DFT results

formula, symmetry, system, observed, functional, electron band mass [m0]
CdMgSn2O6, R3, +2.4% biaxial strain in the (11-20) plane, -, PBE+D3, 0.22
GaSc5N6 (gallium scandium nitride), "P-6m2, No. 187", -, -, r2SCAN meta-GGA, 0.56
SnZrS4 (tin zirconium sulfide), "P-3m1, No. 164", -, -, DFT-LDA, 0.46
SiGe, "P3m1, No. 156", -, -, DFT (PBEsol), 0.27
silicon dioxide (SiO2), "C222_1, No. 20", (100)-plane biaxial strain: -1.5%, "SiO2 (amorphous): electron mass = 0.5 m_e (film, tunnelling effective mass, thermally grown thin oxide, Fowler-Nordheim tunnelling)", GLLB-SC, 0.58
cuprite copper(I) oxide, -, -, "electron mass = 0.98 m_e (cuprite, cyclotron resonance)", DFT (PBEsol), 0.95
Hf2S3Se, "P3m1, No. 156", -, -, PBE+D3(BJ), 0.54
thallium lead iodide (TlPbI3), "Pm-3m, No. 221", -, -, SCAN, 0.16